According to PBEsol, L12 Fe3Al (spins ferromagnetic) has a DOS within ~0.4 eV of EF of 0.735 states/eV per atom, a spin polarization near the Fermi level of -20.31 % and a max. atomic spin moment ms of 2.257 Bohr magnetons. As measured, Fe3Al (Fm-3m) has an ordered moment of 1.46 μB (for Fe, Fe II site, average).
At the PBE level, TiMo3CN3 (P3m1) (-2.25% biaxial strain in the (11-20) plane) shows a DOS within ~0.4 eV of EF of 0.441 states/eV per atom, an energy relative to the unstrained structure of 23.16 meV per atom and an avg. in-plane stress (+ = tension) of -16.38 GPa.
According to PBEsol, IrO2 (Pa-3) (+2% biaxial strain in the (111) plane, other dimensions held) (remark: doubtful) has a DOS within ~0.4 eV of EF of 0.628 states/eV per atom.
According to PBEsol, NbTi3O8 (C2/m) (remark: doubtful: the average over energy may be far from the value at the Fermi level itself, and can even change the other way) has a DOS within ~0.4 eV of EF of 0.353 states/eV per atom.
According to PBE, TiMoN2 (P-6m2) has a DOS within ~0.4 eV of EF of 0.462 states/eV per atom, a spin polarization near the Fermi level of 3.85 %, a max. atomic spin moment ms of 0.341 Bohr magnetons and an energy difference ΔE with respect to the P63/mmc ordered configuration of -7.156 meV per atom.
At the PBE level, ZrTi5N6 (C2/m) shows a DOS within ~0.4 eV of EF of 0.412 states/eV per atom.
According to vdW-DF, Zr2Nb4C3N3 (P3m1) has a DOS within ~0.4 eV of EF of 0.316 states/eV per atom.
At the RPBE level, Mn2PtNi9 (P4/mmm) shows a DOS within ~0.4 eV of EF of 1.174 states/eV per atom, a spin polarization near the Fermi level of -24.19 % and a max. atomic spin moment ms of 3.144 Bohr magnetons.
At the LDA level, Bi3Sb3Se4S2 (P3m1) (at 4.5 GPa) shows a DOS within ~0.4 eV of EF of 0.161 states/eV per atom.
At the r²SCAN level, Hf2Sb2TeSe (P21/m) (at 3 GPa) shows a DOS within ~0.4 eV of EF of 0.391 states/eV per atom.
At the rev-vdW-DF2 level, Zr4SeTe7 (P3m1) shows a DOS within ~0.4 eV of EF of 0.509 states/eV per atom.
At the vdW-DF-cx level, shandite Co3Sn2S2 (spins alternating (0001) planes) shows a DOS within ~0.4 eV of EF of 0.619 states/eV per atom.
At the PBE level, PdPt2Co3O6 (C2/m) (+2.4% biaxial strain in the (001) plane) shows a DOS within ~0.4 eV of EF of 0.279 states/eV per atom.
At the r²SCAN level, HfTi7Si8 (Pm) (-0.5% uniaxial strain along [010]) shows a DOS within ~0.4 eV of EF of 0.362 states/eV per atom, an energy relative to the unstrained structure of 0.309 meV per atom and a uniaxial tensile stress (negative in compression) of -1.116 GPa.
According to PBEsol, TiP (P-6m2) has a DOS within ~0.4 eV of EF of 0.777 states/eV per atom, a spin polarization near the Fermi level of 0.81 %, a max. atomic spin moment ms of 0.397 Bohr magnetons and a ΔE relative to P63/mmc of 73.34 meV per atom.
At the WC level, MoSiC2 (P3m1) shows a DOS within ~0.4 eV of EF of 0.408 states/eV per atom.
At the r²SCAN level, InAs (Immm) shows a DOS within ~0.4 eV of EF of 0.481 states/eV per atom, a Voigt–Reuss–Hill shear modulus of 32.46 GPa, a Hill Young's modulus EH of 84.51 GPa, a νH of 0.302, a longitudinal acoustic velocity (polycrystalline average) of 4.083 km s⁻¹ and a transverse wave speed cT in a polycrystalline solid of 2.175 km s⁻¹. In experiments on InAs (F-43m), the shear modulus is 29.5 GPa (isotropic average of measured elastic constants), the Young's modulus is 76 GPa (polycrystal), the Poisson's ratio is 0.28 (polycrystal), the longitudinal speed of sound is 4.28 km/s and the transverse speed of sound is 2.35 km/s.
At the PW91 level, AuCuSn2 (P-3m1) (+3% biaxial strain in the (0001) plane) shows a DOS within ~0.4 eV of EF of 0.378 states/eV per atom, an energy relative to the unstrained structure of 15.58 meV per atom and an avg. in-plane stress (+ = tension) of 3.814 GPa.
At the PBE level, Ca2Hg2CTe (P-6) (on the lattice of Ca2Hg2CSe) shows a DOS within ~0.4 eV of EF of 0.349 states/eV per atom.
According to r²SCAN, HfNb2TiO8 (Pm) (-2.4% uniaxial strain along [100]) has a DOS within ~0.4 eV of EF of 0.445 states/eV per atom, an energy relative to the unstrained structure of 2.956 meV per atom and a uniaxial tensile stress (negative in compression) of -3.062 GPa.
According to LDA, Pb6Ge5Sn (P3m1) has a DOS within ~0.4 eV of EF of 0.512 states/eV per atom.
According to r²SCAN, CoIrNi2Si8 (R-3m) (-1% uniaxial strain along [0001]) has a DOS within ~0.4 eV of EF of 0.181 states/eV per atom.
According to PBEsol, HfNb5C3Ge3 (P3m1) has a DOS within ~0.4 eV of EF of 0.719 states/eV per atom.
At the PBE level, Sr3Zr2NbO9 (P-3m1) (+2.25% uniaxial strain along [11-20]) shows a DOS within ~0.4 eV of EF of 0.203 states/eV per atom, an energy relative to the unstrained structure of 3.584 meV per atom and a uniaxial tensile stress (negative in compression) of 4.068 GPa.
At the PBEsol level, TaNb5C6 (Pmm2) shows a DOS within ~0.4 eV of EF of 0.742 states/eV per atom.
According to PBE, Ni4AlAs3 (P-3m1) (P-3m1 order with 25% unlike pairs) has a DOS within ~0.4 eV of EF of 0.519 states/eV per atom.
According to PBE, CoSe (Cmcm) (-2% biaxial strain in the (001) plane) has a DOS within ~0.4 eV of EF of 0.960 states/eV per atom, an energy relative to the unstrained structure of 6.346 meV per atom and an avg. in-plane stress (+ = tension) of -3.204 GPa.
According to PBE, Cd7SnS4Se4 (Cmmm) has a DOS within ~0.4 eV of EF of 0.104 states/eV per atom.
At the PBEsol level, Re2MoO9 (Cmmm) (remark: doubtful) shows a DOS within ~0.4 eV of EF of 0.295 states/eV per atom.
At the r²SCAN level, Hf5C5O2 (C2/m) shows a DOS within ~0.4 eV of EF of 0.124 states/eV per atom.
According to PBE+D3, Te (Pm-3m) has a DOS within ~0.4 eV of EF of 0.565 states/eV per atom.
According to PBE+D3(BJ), Ca2In (Pnma) (-1% biaxial strain in the (001) plane) has a DOS within ~0.4 eV of EF of 0.776 states/eV per atom.